Computed values

[PET-MAD-S 1.6 (machine-learned potential)] cubic calcium hydride (CaH2) (Fm-3m), (001) biaxial strain, ε = -0.5%: volume = 12.9 Å³ per atom [expt.: unstrained CaH2 (Pnma): volume = 11.98 Å³/atom (diffraction)]
[rev-vdW-DF2] trigonal ZrSn2Te6 (P-3m1) (remark: without LO-TO splitting): highest zone-center phonon frequency = 201 cm⁻¹
[r²SCAN-L] monoclinic La2Nb2SiO9 (C2/m) (remark: doubtful: it includes the strain energy of another functional's geometry): formation energy = -3.17 eV per atom
[r²SCAN] tetragonal Zr6In2N (P4/mmm): volume = 20.2 Å³ per atom
[rVV10] triclinic C2H8ClN5O (P-1), ε_[001] = -4.5%, uniaxial (remark: doubtful: the cell isn't fully relaxed): mean electron effective mass = 3.97 electron masses
[HSE06+D3(BJ)] C2H4N2Te2 (P21/c): theoretical band gap = 1.66 eV
[PBEsol] tetragonal EuAuZn2Ge (I4mm): net magnetic moment = 1.36 μB per atom
[LDA] BaYLiSe3 (P21/m): theoretical band gap = 1.32 eV
[MACE-MPA-0 (machine-learned potential)] Hf5IrGa2 (I4/mmm): lowest optical phonon at the zone centre (negative if imaginary) = 51.80 cm⁻¹
[PBEsol] MgLi2SiS2Se2 (P1): theoretical band gap = 2.65 eV
[HSE06] Ba4GeTeIBr (P2/m): lattice constant a = 8.542 Å, lattice constant b = 4.938 Å, lattice constant c = 8.657 Å, density = 4.605 g/cm³, mean distance to the nearest neighbour = 3.367 Å
[HSE06] orthorhombic AuPd3 (Cmmm): volume = 15.6 Å³ per atom
[r²SCAN+D3(BJ)] hexagonal AlSe2 (P63/mmc): density = 4.874 g/cm³, mean distance to the nearest neighbour = 2.563 Å, lattice constant a = 3.622 Å, lattice constant c = 11.09 Å, shortest distance from Al to another atom = 2.563 Å
[PBEsol] Ca4N4ClF (C2): theoretical band gap = 0.00 eV
[r²SCAN] tetragonal RbGeO (I4/mmm): density of states within about 0.2 eV of the Fermi level = 0.172 states/eV per atom
[r²SCAN] MoNi2 (P6/mmm): volume = 12.0 Å³ per atom